{"formula": "HfZrPt6", "sg": "R-3m", "xc": "r²SCAN", "theoretical energy band gap [eV]": 0.00}
{"formula": "Al2 Co1", "sg": "P2₁/c", "xc": "r²SCAN", "theoretical energy band gap [eV]": 0.00}
{"formula": "AlN", "sg": "Pm-3n", "xc": "GW (G₀W₀@HSE06)", "theoretical energy band gap [eV]": 5.13, "experiment": "AlN (2H, P63mc): band gap 6.2 eV (direct)"}
{"formula": "Al1 Mn1 O6 Ta1", "sg": "P4₂nm", "xc": "HSE", "theoretical energy band gap [eV]": 2.47}
{"formula": "Cu5 La1 Si1", "sg": "Pnma", "xc": "r²SCAN", "theoretical energy band gap [eV]": 0.00}
{"formula": "Y2Ni2O5", "sg": "P2/m", "xc": "r2SCAN+U", "theoretical energy band gap [eV]": 2.95}
{"formula": "Cu2 Ni7 O12", "sg": "C2/m", "xc": "r2SCAN+U", "theoretical energy band gap [eV]": 0.69}
{"formula": "Cr5PdGa6", "sg": "Immm", "xc": "r²SCAN", "theoretical energy band gap [eV]": 0.00}
{"formula": "full-Heusler Fe₂HfSi", "xc": "r²SCAN", "theoretical energy band gap [eV]": 0.77}
{"formula": "Sc2RhO5", "sg": "Cc", "xc": "HSE", "theoretical energy band gap [eV]": 0.23}
{"formula": "In1 O2 Ta1", "sg": "P2₁/c", "xc": "r²SCAN", "theoretical energy band gap [eV]": 0.00}
{"formula": "Ca1 O3 Pb1", "sg": "R3c", "xc": "DD-r2SCANH with spin-orbit coupling", "theoretical energy band gap [eV]": 2.28}
{"formula": "F1 I3 N2 O2 Y2 Zr2", "sg": "Pmmn", "xc": "HSE", "theoretical energy band gap [eV]": 2.35}
{"formula": "Al4 N5 Y1", "sg": "R3m", "xc": "r²SCAN", "theoretical energy band gap [eV]": 2.82}
{"formula": "Ir1 O6 Sc2 Sr1", "sg": "P-3m1", "xc": "r²SCAN", "theoretical energy band gap [eV]": 0.00}
{"formula": "La2MoO6", "sg": "P-3m1", "xc": "HSE", "theoretical energy band gap [eV]": 3.47, "experiment": "La2MoO6 (I-42m): band gap 3.65 eV (powder, absorption edge from reflection spectrum)"}